First-principles data

Within LAK, SrFe2As2 [I4/mmm] is found to have a spin magnetic moment of Fe of 3.12 μB. In experiments on it, the ordered moment is 0.94 μB (for Fe).

Within r2SCAN+U, spinel ZnFe2O4 is found to have a spin magnetic moment of Fe of 4.01 μB and a spin magnetic moment of O of 0.28 μB. When it is measured, the ordered moment is 4 μB (spinel, for Fe, extrapolated to 0 K).

Within PBE+U, berthierite (FeSb2S4) [Pnma] is found to have a spin magnetic moment of Fe of 3.48 μB.

delafossite CuFeO2 [R-3m] was studied in r2SCAN+D4, where its spin magnetic moment of Fe equals 3.86 μB. Experiment gives it an ordered moment of 4.4 μB (for Fe, by neutron diffraction).

yttrium iron garnet (Y3Fe5O12) was studied in revPBE, where its spin magnetic moment of Fe equals 3.61 μB. As measured, it has an ordered moment of 3.75 μB (garnet, for Fe, octahedral (a) site, polarized neutron diffraction).

Fe3Al2Si4 [Cmcm] was studied in MS2, where its spin magnetic moment of Fe equals 0.34 μB.

Within revTPSS, CuFeS2 [I-42d] is found to have a spin magnetic moment of Fe of 3.07 μB. Experiment gives it an ordered moment of 3.9 μB (chalcopyrite, for Fe).

β-NaFeO2 was studied in rVV10, where its spin magnetic moment of Fe equals 3.20 μB. As measured, it has an ordered moment of 4.2 μB (β, for Fe, 290 K).

Within r2SCAN+D3, PbFeO(BO3) [Pnma] is found to have a spin magnetic moment of Fe of 3.82 μB.

Within PBE0, marcasite FeTe2 [Pnnm] is found to have a spin magnetic moment of Fe of 0.00 μB.

Within r2SCAN0, B20 FeGe [P213] is found to have a spin magnetic moment of Fe of 3.10 μB. As measured, it has an ordered moment of 1 μB (cubic B20, for Fe, quoted from earlier work).

Within vdW-DF3-opt2, FeGe(OH)6 [P1] is found to have a spin magnetic moment of Fe of 3.41 μB.

spinel FeCr2S4 was studied in HSE06+D3 (remark: D3 may have made this false), where its spin magnetic moment of Fe equals 3.41 μB and its spin magnetic moment of Cr equals 2.78 μB. When it is measured, the ordered moment is 4.2 μB (for Fe, at 4.2 K, by neutron diffraction, on a powder) and the ordered moment is 2.9 μB (for Cr, 4.2 K, neutron powder diffraction).

Within revTPSS, Fe3P [I-4] is found to have a spin magnetic moment of Fe of 2.22 μB. As measured, it has an ordered moment of 1.83 μB (for Fe, neutron diffraction).

lawrencite (FeCl2) [R-3m] was studied in LAK, where its spin magnetic moment of Fe equals 3.56 μB. Experiment gives FeCl2 (R-3m) an ordered moment of 4.2 μB (for Fe, 4.2 K).

inverse spinel Fe2TiO4 [Imma] was studied in DFT-PBE, where its spin magnetic moment of Fe equals 3.20 μB. Experiment gives Fe2TiO4 (phase not stated) an ordered moment of 4.2 μB (for Fe, 4.2 K).

rutile-type FeF2 was studied in r2SCAN0, where its spin magnetic moment of Fe equals 3.48 μB. In experiments on FeF2 (P42/mnm), the ordered moment is 3.93 μB (rutile, single crystal, for Fe, high-energy nonresonant magnetic x-ray diffraction).

Within HSE06+D3, La4FeSb2S10 [Pbcm] is found to have a spin magnetic moment of Fe of 3.31 μB.

Within r2SCAN0, RbFeMo2O8 [P-3m1] is found to have a spin magnetic moment of Fe of 4.16 μB. In the lab, RbFeMo2O8 (P-3) shows an ordered moment of 3.9 μB (for Fe).

Within rVV10, Fe2CoGa [F-43m] is found to have a spin magnetic moment of Fe of 2.52 μB and a spin magnetic moment of Co of 1.11 μB.

filled skutterudite LaFe4Sb12 was studied in optB86b-vdW, where its spin magnetic moment of Fe equals 0.30 μB.

Within PBE+U, LaFeO3 perovskite [Pnma] is found to have a spin magnetic moment of Fe of 3.83 μB. When it is measured, the ordered moment is 4.6 μB (orthorhombic perovskite, for Fe).

Within PBE+D3, PbFe12O19 [P63/mmc] (remark: D3 may have made this false) is found to have a spin magnetic moment of Fe of 3.54 μB and a spin magnetic moment of O of 0.38 μB.

Within HSEsol, Fe2(SeO3)3 [P63/m] is found to have a spin magnetic moment of Fe of 3.96 μB.